Simulation summary

crystal, symmetry, system, functional, result, experiment
cubic Ag3Sn5P6, "I-43m, No. 217", -, DD-RSH-CAM with spin-orbit coupling, offset of the lowest direct gap above the band gap calculated with DD-RSH-CAM 0.03 eV, -
orthorhombic GdLu2H3O3, "Pnma, No. 62", -, DFT (r2SCAN), formation energy per atom -2.44 eV per atom, -
orthorhombic PdAg3, "Cmmm, No. 65", -, DFT (r2SCAN), magnetic moment 0.00 μ_B/atom, -
CsLiI2, Cmc21, -, r2SCAN+rVV10, B0 14 GPa, -
IrPt, P4/nmm, (001) surface, DFT (r2SCAN), *H2O adsorption energy ΔE from r2SCAN -0.43 eV, -
orthorhombic TmLu3Al8, "Pmmm, No. 47", -, DFT (r2SCAN), "RMS Fermi velocity vF,rms 7.52 10⁵ m/s; unscreened plasma frequency along a 4.15 eV; plasma frequency along the b axis 6.07 eV; plasma frequency ωp along c 4.23 eV", -
SrCu4Al, Cmmm, (010) surface, DFT (r2SCAN), surface formation energy 1.11 J/m^2, -
triclinic Sr16Ge3As2Te7, "P1, No. 1", "neutral Te vacancy, in the tellurium-rich limit", r2SCAN+rVV10, defect formation enthalpy ΔHf 4.43 eV, -
monoclinic Li2Mg2Hg3Al2S9, "Cm, No. 8", -, hybrid DFT (HSE06), "theoretical smallest direct band-gap energy Eg,dir 2.89 eV", -
wurtzite BeTe, P63mc, interstitial H, the study of a defect in DD-RSH-CAM (with r2SCAN+rVV10's lattice and size correction), "depth of the defect donor level below the conduction band edge (DD-RSH-CAM functional) 2.33 eV; DD-RSH-CAM acceptor transition level of the defect relative to the valence band maximum 0.79 eV; DD-RSH-CAM depth of the defect's deepest level from the nearer band edge 0.79 eV; formation energy of interstitial H⁺ with the Fermi level at the valence band maximum (DD-RSH-CAM, H2 gas reference) 1.65 eV", -
tetragonal Cu2BeSiSe4, "I-4, No. 82", -, hybrid DFT (HSE06), formation energy per atom -0.57 eV per atom, -
WMoSe4, Pm, -, r2SCAN+rVV10, sliding barrier ΔE_slide 1.73 meV Å⁻²; sliding barrier ΔE_slide (larger value if there are two inequivalent gaps) 1.73 meV Å⁻², -
hexagonal HfV2, "P63/mmc, No. 194", (10-11) slab, DFT (r2SCAN), surface formation energy 2.20 J/m^2, -
monoclinic RhBi2, -, (001) slab, DFT (r2SCAN), surface formation energy 0.76 J/m^2, -
NiSn, P63/mmc, -, DFT (r2SCAN), "RMS Fermi velocity vF,rms 8.20 10⁵ m/s; unscreened plasma frequency along a 7.77 eV; plasma frequency along the b axis 7.77 eV; plasma frequency ωp along c 5.12 eV", -
tetragonal Cs2BaTa2O7, "I4/mmm, No. 139", (001) slab, r2SCAN+rVV10, surface formation energy 0.21 J/m^2, -
trigonal Nb3Si2Se4S2F6, "P3, No. 143", -, optB86b-vdW, magnetic moment 0.00 μ_B/atom, -
Mn4AlN5, R-3m, -, DFT (r2SCAN), formation energy per atom -0.72 eV per atom, -
rhombohedral Rb2LaSb4O12F, "R-3, No. 148", -, r2SCAN+rVV10, average volume per atom 15.9 Å³/atom, -
orthorhombic Cr3C2, "Fddd, No. 70", -, DFT (r2SCAN), average volume per atom 9.8 Å³/atom, Cr3C2 (Pnma): volume = 8.98 Å³/atom (diffraction)
triclinic Li3AgZn2In2Al2S10, "P1, No. 1", -, r2SCAN+rVV10, average volume per atom 20.9 Å³/atom, -
monoclinic Sn3SiO5, "Cc, No. 9", -, DFT (r2SCAN), formation energy per atom -1.83 eV per atom, -
Th2ZrO6, Immm, (110) surface, DFT (r2SCAN), surface formation energy 0.83 J/m^2, -
NaHfS2, P63/mmc, "(0001) surface, another cut", DFT (r2SCAN), surface formation energy 0.63 J/m^2, -